Simulation summary

PET-OMat-S (machine-learned potential) gives LiBeBi in No. 129 a formation energy from the elements of -0.02 eV/atom.
LAK predicts that Ni3GeSi in Cmcm has a mean density of states in a window of roughly ±0.2 eV centred on E_F of 0.401 states/eV per atom.
GLLB-SC predicts that ordered Ga0.4Al0.6Sb in No. 8 has a harmonic mean of the directional hole effective masses of 0.138 m₀.
PBEsol predicts that a sheet of MoS2 (+0.5% biaxial strain in its plane) has a mean distance to the closest neighbouring atom of 2.399 Å, a thickness between the outermost atoms of 3.444 Å, a shortest S–neighbor distance in the first coordination shell of 2.371 Å and a longest S–X distance (X = first-shell neighbor) of 2.493 Å.
PBE predicts that In2GaSb2As in No. 8 (remark: doubtful) has a Hill-averaged shear modulus G_H of 23.59 GPa, a polycrystalline Young's modulus (Hill) of 59.78 GPa, a polycrystalline Poisson's ratio ν (Hill average) of 0.267, a Vickers hardness (empirical model) of 3.562 GPa, a polycrystalline longitudinal elastic wave velocity v_l of 3.722 km s⁻¹ and a v_t (polycrystal) of 2.098 km s⁻¹.
r2SCAN gives RuCo3 in No. 221 (remark: doubtful: it includes the strain energy of another functional's geometry) a formation energy from the elements of 0.13 eV/atom.
SevenNet-l3i5 (machine-learned potential) predicts that Pb4SnSe5 in I4/mmm (-1.2% biaxial strain in the (001) plane) has an E_strained − E_unstrained of 3.225 meV per atom and a mean in-plane normal stress in the tension-positive convention of -1.495 GPa.
When TiS2 (P-3m1) is measured, a = 3.411 Å (powder X-ray diffraction) and the density is 3.242 g/cm³ (CdI2 type, single crystal, measured density). PBE+D3(BJ) gives TiS2 in P-3m1 a length of lattice vector a of 3.361 Å, a c-axis lattice parameter of 5.500 Å, a volumetric mass density of 3.457 g/cm3, a mean distance to the closest neighbouring atom of 2.410 Å, a shortest Ti–neighbor distance in the first coordination shell of 2.410 Å and a longest Ti–X distance (X = first-shell neighbor) of 2.410 Å.